{"formula": "Zr₄ZnN₃", "sg": "P6₃/mmc", "xc": "r2SCAN meta-GGA", "ΔE for the lowest-energy site swap of two unlike atoms [eV]": 2.62}
{"formula": "L11 PdPt", "sg": "R-3m", "case": "(02-21) surface", "xc": "r2SCAN meta-GGA", "work function [eV]": 5.31}
{"formula": "SrIn3", "sg": "P63/mmc", "xc": "r2SCAN meta-GGA", "mass per unit volume [g cm⁻³]": 6.20, "signed distance to the hull of all other phases (positive above) [meV per atom]": 57, "cohesive energy E_c [eV per atom]": 2.68, "DOS at the Fermi level [per eV per atom]": 0.57}
{"formula": "Bi₂Ni₃Se₂", "sg": "R3̄m", "case": "(0001) facet, spin polarisation off", "xc": "r2SCAN+rVV10", "surface energy [J m-2]": 0.49}
{"formula": "EuGe2-type calcium disilicide", "xc": "rev-vdW-DF2", "average volume per atom [Å³ per atom]": 21.2, "measured": "volume 22.25 Å³/atom (diffraction)"}
{"formula": "AlGaRaSe₄", "sg": "P4/nbm", "xc": "r2SCAN+rVV10", "average volume per atom [Å³ per atom]": 29.9}
{"formula": "Ni2HfGa", "sg": "Fm-3m", "case": "(110) surface", "xc": "r2SCAN meta-GGA", "remark": "on (110), N next to Hf, H to Hf and Ni", "E_a(NH₃* dissociation, r2SCAN) [eV]": 0.80, "r2SCAN energy of NH₃ fragments coadsorbed on neighboring sites [eV]": -2.22, "NH₃ dissociation TS energy (r2SCAN) [eV]": -0.568}
{"formula": "Ti4FeSb2", "sg": "I4/mcm", "xc": "GGA-PBEsol", "remark": "the magnetic order is undecided", "site magnetic moment (max.) [μB]": 0.59, "magnetization [T]": 0.05, "magnitude of the spin polarisation of the Fermi-level density of states [%]": 24, "energy advantage of parallel spin alignment over the best alternative arrangement [meV per magnetic atom]": 1}